Calculated properties

A (010) slab of Ni-Cu compound NiCu5 in #65 (15.9-Å-thick slab) was studied in optB88-vdW, where its computed band gap equals 0.00 eV.

Within GW (G0W0@PBE), cubic GaAs is found to have a computed band gap of 1.29 eV. Experiment gives it a band gap of 1.43 eV (bulk).

Within r2SCAN, a (11-20) slab of scandium indium oxide ScInO3 in #161 (5.4-Å-thick slab) is found to have a computed band gap of 2.44 eV.

Within B3LYP, HfSnGeSiO8 in #2 is found to have a computed band gap of 4.55 eV.

A nanosheet of α-TeI (layer count 2) was studied in PBE0@PBE, where its computed band gap equals 2.06 eV. In the lab, bulk TeI (α, P-1) shows an optical gap of 1.32 eV (optical).

the scandium gallium oxide ScGa3O6 in #146 was studied in HSE03, where its computed band gap equals 4.75 eV.

Within revPBE, α-quartz SiO2 is found to have a computed band gap of 6.04 eV. As measured, it has a band gap of 9.0 eV (quartz, approximate).

Within LDA, a sheet of NbWTe4 in Cm (2 layers) is found to have a computed band gap of 0.00 eV.

In3P2As in P3m1 was studied in r2SCAN, where its computed band gap equals 0.82 eV.

GeSi2O6 in C2 was studied in MS2, where its computed band gap equals 5.22 eV.

Within PBE0@PBE, zincblende GaP (110) in #216 (7.8-Å-thick slab) is found to have a computed band gap of 2.62 eV. Measurements on bulk GaP (F-43m) find a band gap of 2.26 eV (300 K).

Within PBE, the (010) surface of Mg5Cd in C2/m (14.3 Å film) is found to have a computed band gap of 0.00 eV.

Within PW91, BaPSe3 in #14 is found to have a computed band gap of 2.05 eV.

Within r2SCAN+D3(BJ), a nanosheet of bismuth indium selenide BiInSe3 in #12 (layer count 1) is found to have a computed band gap of 0.86 eV. Measurements on BiInSe3 (alloy, R-3m) find a band gap of 0.85 eV (film, optical).

rocksalt MgO (110) (6.0-Å-thick slab) was studied in r2SCAN, where its computed band gap equals 2.54 eV. Measurements on bulk MgO (Fm-3m) find a band gap of 7.77 eV (reflectance).

Within HSE03, a nanosheet of tungsten sulfide WS2 in #194 (layer count 1) is found to have a computed band gap of 2.26 eV. In the lab, WS2 (2H monolayer, P63/mmc) shows an optical gap of 2.02 eV (monolayer, 300 K, photoluminescence).

Within PBE+D3(BJ), a nanosheet of titanium sulfide TiS2 in #164 (layer count 2) is found to have a computed band gap of 0.00 eV. In the lab, TiS2 (P-3m1) shows a band gap of 1.0 eV (film, 1 layer, ARPES).

Ag2Nb2N3F3 in C2 was studied in PBEsol, where its computed band gap equals 1.20 eV.

B3SbAs2 in #44 was studied in HSEsol, where its computed band gap equals 1.42 eV.

Within PBEsol, the zirconium scandium gallium telluride Zr5ScGaTe2 in #38 is found to have a computed band gap of 0.00 eV.

A (11-20) slab of Ni-Zn-Sn compound NiZnSn2 in #164 (8.3-Å-thick slab) was studied in PBEsol, where its computed band gap equals 0.00 eV.

A nanosheet of tin telluride SnTe in #166 (layer count 1) was studied in HSEsol, where its computed band gap equals 0.82 eV. In the lab, SnTe (ferroelectric distorted rock salt, 1 unit cell thick, Fm-3m) shows a band gap of 1.5 eV (few layers, film, 0.63 nm, (001) face, 4.7 K, scanning tunneling spectroscopy).

Within rev-vdW-DF2, the (110) surface of TiPtSi in F-43m (10.4 Å film) is found to have a computed band gap of 0.15 eV.

A nanosheet of Sn2Ge2SeTe3 in #6 (layer count 1) was studied in rev-vdW-DF2, where its computed band gap equals 0.30 eV.